Simulation summary

zinc carbodiimide (R-3m) by DFT-LDA (remark: doubtful) -> hole effective mass (harmonic mean over directions) 0.874 mₑ
tetragonal RhTi, under biaxial strain of +1% in the (001) plane by DFT (PBEsol) (remark: doubtful) -> E(ε) − E(0) 1.987 meV per atom
VMnInF6 (P312), -3.6% uniaxial strain parallel to [11-20] by DFT (PBEsol) -> largest local spin magnetic moment μ_spin 4.109 Bohr magnetons, E(ε) − E(0) 1.322 meV per atom, uniaxial stress (+ tensile, − compressive) -1.057 GPa
CdHg2STe2 (I-4m2), in the Hg2ZnSTe2 lattice by HSE12 -> calculated lowest direct band-gap energy E_dir 0.945 eV
Mg4RuAu3 (P4/mmm) by PET-OMat-S (machine-learned potential) -> volume 17 Å³ per atom
HfMgTi2Sb2 (I4mm), on the lattice of HfMgTi2Bi2 by vdW-DF-C09 (remark: doubtful: the average over energy may be far from the value at the Fermi level itself, and can even change the other way) -> DOS within ~0.2 eV of EF 0.869 states/eV per atom
KFr3Br4 (Cmmm), +3% uniaxial strain parallel to [010] by HSE06 hybrid DFT -> calculated bandgap energy 4.9 eV
C4H5N3Se (P-1), in the C4H5N3S lattice by HSE06+D3(BJ) -> calculated lowest direct band-gap energy E_dir 4.602 eV
GaIn5As2Sb4 (Cm), under biaxial strain of -0.5% in the (010) plane by r2SCAN meta-GGA -> E(ε) − E(0) 0.498 meV per atom, average in-plane stress (σxx + σyy)/2 (tensile > 0) -0.459 GPa
Sr2AuSbO6 (C2/m), on the lattice of Sr2AuBiO6 by MACE-MPA-0 (machine-learned potential) -> compression modulus 72 GPa
SnHgS (P3m1) by RPA@r2SCAN -> ΔEf -0.2 eV per atom
C5N4 (R3c), pressurized to 3 GPa by HSE06+D3 -> calculated lowest direct band-gap energy E_dir 7.093 eV
orthorhombic tritantalum pentanitride, +3% strain along [001], no Poisson relaxation by HSE06 hybrid DFT -> calculated bandgap energy 2.1 eV
CBr4N2S3 (Pna21), pressurized to 2 GPa by r2SCAN+D4 -> me* 3.91 mₑ
Bi4Sc2Ba3 (C2/m) by DFT (PBEsol) -> ΔEf -0.8 eV per atom
SrCu3Al2 (P6/mmm) by SevenNet-0 (machine-learned potential) -> G_Hill 31.09 GPa, VRH Young's modulus 82.45 GPa, elastic stiffness c11 105.6 GPa, elastic stiffness c12 54.01 GPa, elastic stiffness c13 63.96 GPa, elastic stiffness c33 149.6 GPa
NiAg2 (P-3m1) by r2SCAN+SOC -> DOS within ~0.2 eV of EF 0.665 states/eV per atom
CaGe2S3 (P-3m1) by SevenNet-0 (machine-learned potential) -> ΔEf -0.8 eV per atom
Zn3Be3S4Te2 (P3m1), (0001) plane strained biaxially by +1.5%, remaining dimensions unchanged by DFT (PBEsol) -> E(ε) − E(0) 4.374 meV per atom, average in-plane stress (σxx + σyy)/2 (tensile > 0) 2.486 GPa
Zn4SeTe2S (Cm), +1.6% uniaxial strain parallel to [001] by HSE06 hybrid DFT -> calculated lowest direct band-gap energy E_dir 1.762 eV, hole effective mass (harmonic mean over directions) 0.341 mₑ, E(ε) − E(0) 1.326 meV per atom, uniaxial stress (+ tensile, − compressive) 1.142 GPa
IrRbS2 (P-3m1) by HSE06 hybrid DFT -> ΔEf -0.8 eV per atom
CH4N2Se (Pmc21) by r2SCAN+D3(BJ)-ATM+SOC -> volume 12 Å³ per atom
Ba2AuCuAs2 (P-6m2) by PET-OMat-S (machine-learned potential) -> volume 27 Å³ per atom
NbTa3Co7Cu (P3m1), +3% shear strain between [1-100] and [0001] by r2SCAN meta-GGA -> net magnetic moment μ 0.8 μB/atom
In6Ni3Gd (Pmmn) by PBE+U -> net magnetic moment μ 0.7 μB/atom
KPH (P1), -3% uniaxial strain parallel to [100] by HSE06 hybrid DFT -> calculated bandgap energy 2.6 eV
Cu3AsSe4 (Pmn21), on the lattice of Cu3AsS4 by DFT (PBEsol) -> DOS within ~0.4 eV of EF 0.351 states/eV per atom
Hf2SrBaO6 (P4/mmm) by r2SCAN meta-GGA -> volume 14 Å³ per atom
Al3Au5 (Cmmm) by SG4 -> DOS within ~0.2 eV of EF 0.243 states/eV per atom
NaH6PO6 (P212121), pressurized to 5 GPa by r2SCAN meta-GGA -> volume 8 Å³ per atom; vs experimental value: NaH6PO6 (P212121) at ambient pressure: volume = 9.77 Å³/atom (diffraction)
ZnFeSr2O6 (Fm-3m), pressurized to 3 GPa by r2SCAN meta-GGA -> volume 11 Å³ per atom
PtS2O8 (C2/m) by rev-vdW-DF2 -> compression modulus 21 GPa